DFT results

MoTaSi2C4 in No. 156 was studied in TM (remark: doubtful: it includes the strain energy of another functional's geometry), where its heat of formation equals 0.1 eV atom⁻¹.
Experiment gives Ga2Ce (P6/mmm) a saturation moment per atom of 0.4667 μB. Ga2Ce in No. 191 was studied in GGA-PBEsol, where its magnetization M equals 0.2 Bohr magnetons per atom.
Within r²SCAN+rVV10, the (001) surface of CoV11 in No. 71 (6.1 Å film) is found to have a surface energy γ of 3.3 J/m².
Within r²SCAN+rVV10, the (100) surface of La2Ir2Ni in Immm (8.5 Å film) is found to have a density of states N(E) averaged over approximately EF ± 0.2 eV of 0.852 states/eV per atom.
Within PBEsol+DMFT, Ag3Ti2 in No. 129 is found to have a largest long-lived d-shell local moment in the paramagnetic state of 0.627 μB, a largest instantaneous d-shell moment m_inst of 1.783 μB and a ratio of the quasiparticle effective mass to the band mass of 1.636.
A Si(Al) center (6-fold site) in Al3Cu2 in No. 164 (1 in 18) was studied in r²SCAN, where its a equals 4.091 Å, its lattice constant c equals 5.002 Å, its mean dopant–neighbour distance over the 6 closest atoms equals 2.457 Å and its ΔV_atom/V_atom equals -0.261 %.
Within r²SCAN, a Va(S)[0] center (site 1 of 2) in ordered La3AsSe0.5S1.5 in No. 12 (36-atom cell, from the pure elements) is found to have an E_f of 5.4 eV.
An O(i)[0] center in Mo2MgSi2 in No. 127 (30-atom cell) was studied in r²SCAN-L, where its density of states N(E) averaged over approximately EF ± 0.4 eV equals 0.306 states/eV per atom.
A neutral Ni vacancy in MnNiF6 in R-3 (32-atom cell) was studied in GGA-PBEsol (remark: doubtful: the moment doesn't fit the electron count, so bands are partly filled on this k-mesh), where its net μ_spin per cell equals 17.12 μB and its largest atomic spin magnetic moment equals 2.575 μB.
An O(F) center in scheelite-type ScLiF4 (1 in 16) was studied in r²SCAN+D3(BJ), where its calculated largest spacing between adjacent energy levels near the Fermi level equals 3.512 eV and its calculated energy gap between occupied and unoccupied states equals 2.437 eV.
The (110) surface of Fe2CoAl in F-43m (4.0 Å film) was studied in GGA-PBEsol, where its WF equals 4.8 eV.
Ir11PdTa4 in No. 123 (middle pair) was studied in r²SCAN (remark: doubtful), where its defect pairing energy (negative when pairing is favourable) equals 0.088 eV.
Within PET-OMAD-S (machine-learned potential), a Sb(In)[0] center (site 6 of 6) in GaIn6P6Sb in No. 8 (42-atom cell, from the pure elements) is found to have an E_f of 1.8 eV.
A Co(Cu) center (next to 2 Al, 6 Cu, 2 Nb and 2 Ta) in Al3Cu3NbTa in No. 99 (1 in 12) was studied in LDA (remark: doubtful: it includes the strain energy of another functional's geometry), where its ΔE_sub equals -0.4 eV.
Within LDA, Pb substituting for Ti in ZrTiTa2N4 in Pmm2 (1 in 4) is found to have a density of states N(E) averaged over approximately EF ± 0.4 eV of 0.369 states/eV per atom.
Within vdW-DF, the (101) surface of La4Y4Sc in I4/mmm (9.1 Å film) is found to have a surface energy γ of 1.1 J/m².
The (101) surface of TlAlPo2 in I4/mcm (8.1 Å film) was studied in GGA-PBEsol, where its VBM depth below vacuum equals 4.7 eV.
Ba8Sb3AsH4 in No. 107 was studied in HSE, where its mh* (harmonic average over directions) equals 0.391 mₑ and its formation energy referenced to the P4/nmm phases of Ba2SbH and Ba2AsH equals 5.154 meV per atom.
Within rev-vdW-DF2, an As(In) center in B2 InPd (1 in 16) (remark: doubtful: it includes the strain energy of another functional's geometry) is found to have a ΔE_sub of 0.5 eV.
The (11-20) surface of V2TiC2 in No. 166 (7.3 Å film) was studied in HSE03 (remark: doubtful: it includes the strain energy of another functional's geometry), where its surface energy γ equals 3.5 J/m².
Within HSE, the (100) surface of NiSrAs2 in No. 63 (8.7 Å film) is found to have a WF of 3.5 eV.
Within GGA-PBEsol, a Pt(Ni) center in NiCo2PdGe2 in No. 156 (1 in 6) is found to have an a of 4.010 Å, a lattice constant c of 5.274 Å, a mean dopant–neighbour distance over the 11 closest atoms of 2.645 Å and a ΔV_atom/V_atom of 1.665 %.
When AlSb (F-43m) is measured, the band gap is 1.63 eV (300 K, bulk). zincblende AlSb was studied in TASK, where its calculated largest spacing between adjacent energy levels near the Fermi level equals 2.112 eV and its calculated energy gap between occupied and unoccupied states equals 2.112 eV.
A Zr(Ga)[0] center in GaCoZr4 in No. 124 (24-atom cell, from the pure elements) was studied in HSE (remark: doubtful: it includes the strain energy of another functional's geometry), where its E_f equals 2.0 eV.
HfTe4 in No. 124 was studied in r²SCAN+rVV10, where its density of states N(E) averaged over approximately EF ± 0.2 eV equals 0.191 states/eV per atom.
Within r²SCAN, a neutral Ru-on-Ir antisite (site 2 of 2) in Sc4RuIr3 in I4/mmm (32-atom cell) is found to have an avg. 1NN radial relaxation around the defect (+ outward, − inward) of -0.018 Å and a max. displacement of host atoms of 0.018 Å.
AlPtMo6 in No. 115 was studied in GGA-PBEsol, where its density of states N(E) averaged over approximately EF ± 0.4 eV equals 0.749 states/eV per atom.
As measured, Sc2S3 (Fddd) has an optical gap of 2.53 eV (at an unstated temperature, by diffuse reflectance, on a powder). Within HSE, the (010) surface of Sc2S3 in No. 15 (21.7 Å film) is found to have a calculated minimum direct band gap of 2.152 eV.
Experiment gives undoped SnNb2O6 (C2/c) a band gap of 2.3 eV. Zr substituting for Nb in SnNb2O6 in C2/c (25% Zr) was studied in HSE, where its calculated largest spacing between adjacent energy levels near the Fermi level equals 1.192 eV, its calculated energy gap between occupied and unoccupied states equals 0.877 eV, its net μ_spin per cell equals 1 μB and its largest atomic spin magnetic moment equals 0.163 μB.
Within HSE03, the (110) surface of GaCu2Ti in No. 225 (4.2 Å film) is found to have a density of states N(E) averaged over approximately EF ± 0.2 eV of 0.707 states/eV per atom.
A Pd(Ni) center in Cu2NiO4 in No. 70 (1 in 4) was studied in r²SCAN, where its ΔE_sub equals 2.3 eV.
Within HISS, Mg4LaY in F-43m is found to have a density of states N(E) averaged over approximately EF ± 0.4 eV of 0.765 states/eV per atom.